Calculated properties

Q: What does GW (G0W0 from PBE) give for HfTiO₄ [R3̄m, rhombohedral]?
A: The theoretical band gap is 2.91 eV.
Measurements on HfTiO4 (orthorhombic, Pbcn) find an optical gap of 3.42 eV (nanostructure, nanocrystalline sputtered film, allowed indirect transition, optical transmission).

Q: What does DFT-PBEsol give for CdHg3Se4 [P-43m] (-1% biaxial strain in the (001) plane)?
A: The theoretical band gap is 0.00 eV.

Q: What does B3LYP give for Rb2PdI6 [Fm-3m]?
A: The theoretical band gap is 0.81 eV.

Task: estimate the HSE06@PBE result for BaGaBO3H2 [P63/m] (on the lattice of BaGaBO3F2).
Answer: theoretical band gap 4.75 eV

Task: estimate the DFT-PBEsol result for TaNbW₂C₂N₂ [Pmm2, orthorhombic] (+4.5% (001) biaxial strain, out-of-plane dimension fixed).
Answer: theoretical band gap 0.00 eV

Q: What does HSE06@PBE give for PbSnSeTe [R3m, rhombohedral] (under an applied pressure of 2 GPa) (remark: doubtful: the step to a band edge, which was taken from another method's bands, may not hold here)?
A: The theoretical band gap is 0.00 eV.

Q: What does DFT-PBEsol give for Pd₂In₂Bi [P3m1, trigonal] (in the unit cell of Ni₂In₂Bi)?
A: The theoretical band gap is 0.00 eV.

Q: What does LAK give for NaLiMn₂Te₄ [Pm, monoclinic]?
A: The theoretical band gap is 0.00 eV.

Q: What does GW (G0W0 from PBE) give for In₃P₂As [Imm2, orthorhombic]?
A: The theoretical band gap is 0.82 eV.

Q: What does PBE+D3(BJ) give for As₂Se₃ [C2/m, monoclinic] (remark: doubtful: the k-points may have missed a band edge, or a crossing of bands)?
A: The theoretical band gap is 0.50 eV.
In the lab, As2Se3 (amorphous) shows an optical gap of 1.75 eV (approximate).

Q: What does DFT-PBE give for MnPtAgGe [F4̄3m, cubic]?
A: The theoretical band gap is 0.00 eV.

Task: estimate the revPBE result for Li₂BiNbO₆ [Amm2, orthorhombic] (uniaxial strain ε = +3% along [010]).
Answer: theoretical band gap 0.49 eV

Task: estimate the HSE03 result for AlNbO₄ [P4̄m2, tetragonal].
Answer: theoretical band gap 3.26 eV

Q: What does HSEsol give for an atomically thin sheet of InGaS₂ (biaxially strained in plane by -1%)?
A: The theoretical band gap is 2.87 eV.

Task: estimate the DFT (LDA) result for GeSi5C5Sn [Cm] (remark: doubtful: the gap is so narrow that the bands may be crossed or inverted).
Answer: theoretical band gap 0.14 eV

Q: What does GW (G0W0 from PBE) give for 2H-AgGaO2 [P63/mmc]?
A: The theoretical band gap is 1.66 eV.
Measurements on AgGaO2 (α, R-3m) find a band gap of 2.4 eV.

Task: estimate the HSEsol result for InGaTe2 [P63mc].
Answer: theoretical band gap 0.57 eV

Q: What does DFT-PBEsol give for Ba₂HfZrAs₄ [P4mm, tetragonal]?
A: The theoretical band gap is 0.00 eV.

Q: What does DFT-PBEsol give for AlTa₃ [R3̄m, rhombohedral]?
A: The theoretical band gap is 0.00 eV.
As measured, AlTa3 (phase not stated) has a band gap of 0 eV (metallic, no gap).

Q: What does PBE+D3 give for BaFI [P4/nmm, tetragonal] (in the unit cell of BaFBr)?
A: The theoretical band gap is 3.81 eV.

Q: What does DFT-PBE give for ZnSnO₃ [C2/m, monoclinic] (uniaxial ε_[010] = +3.6%, ε⊥ = 0)?
A: The theoretical band gap is 0.52 eV.
Experimentally, unstrained ZnSnO3 (R-3) has a band gap of 3.7 eV (powder, optical absorption).

Q: What does GW (G0W0 from PBE) give for LiBeAs [P4/nmm, tetragonal] (uniaxial ε_[100] = +2%, ε⊥ = 0)?
A: The theoretical band gap is 1.49 eV.

Q: What does DFT-PBEsol give for GeSi₃O₈ [C2, monoclinic] (-1.6% biaxial strain parallel to (001))?
A: The theoretical band gap is 4.79 eV.

Q: What does DFT-PBEsol give for CaPbHfTiO6 [Pm] (at 12 GPa) (remark: doubtful: the cells may differ in a second way, such as a distortion that only some of them made, so their differences needn't come from the stated change)?
A: The theoretical band gap is 2.11 eV.

Q: What does DFT-PBE give for SrC₂N₂S₂ [C2/c, monoclinic] (uniaxial strain ε = -2.4% along [010])?
A: The theoretical band gap is 3.67 eV.

Q: What does DFT-PBEsol give for Ga₄C [R3̄m, rhombohedral] (-0.5% biaxial strain parallel to (0001))?
A: The theoretical band gap is 0.00 eV.

Task: estimate the DFT-PBEsol result for Ga₂SeS [Pmn2₁, orthorhombic] (remark: doubtful).
Answer: theoretical band gap 1.53 eV

Task: estimate the DFT-PBEsol result for PtAg₃ [Pm3̄m, cubic] (+1.5% biaxial strain parallel to (001)).
Answer: theoretical band gap 0.00 eV

Task: estimate the rSCAN result for CSi₅ [P3m1, trigonal].
Answer: theoretical band gap 0.00 eV

Task: estimate the HSE06@PBE result for SnNCl [P3m1, trigonal].
Answer: theoretical band gap 1.91 eV

Q: What does DFT (LDA) give for ZnIn [P-6m2] (on the lattice of CdIn)?
A: The theoretical band gap is 0.00 eV.

Task: estimate the PBE+D3(BJ) result for HfPtS₂Se₂ [Pm, monoclinic] ([010], [100] shear strain component = +6.75%).
Answer: theoretical band gap 0.35 eV